Computed values

compound; symmetry; functional; computed band gap [eV]; experimental value
Li2Se3Ta2Te; No. 156; hybrid DFT (HSE06); 0.98; -
chalcopyrite AlLiTe2; -; HSE06+D3; 2.94; -
Cs2GeO3; No. 12; DD-RSH-CAM with spin-orbit coupling; 7.42; -
iridium telluride IrTe2; No. 10; DFT (LDA); 0.00; IrTe2 (C2/m): band gap 0 eV (a metal, no gap)
wurtzite LaN; -; hybrid DFT (HSE06); 2.15; -
gallium bismuth antimonide Ga4BiSb3; No. 121; DFT (r2SCAN); 0.00; -
calcium iron osmium oxide Ca2FeOsO6; No. 29; r2SCAN+U; 1.27; Ca2FeOsO6 (P21/c): band gap 1.2 eV
SrWON2; Amm2; hybrid DFT (HSE06); 1.47; -
MgCo2O4; Cmcm; hybrid DFT (HSE06); 2.89; -
ClF3; No. 62; hybrid DFT (HSE06); 4.88; -
CdPbS4Si; No. 43; hybrid DFT (HSE06); 3.39; -
lithium beryllium phosphide LiBeP; No. 129; hybrid DFT (HSE06); 1.77; -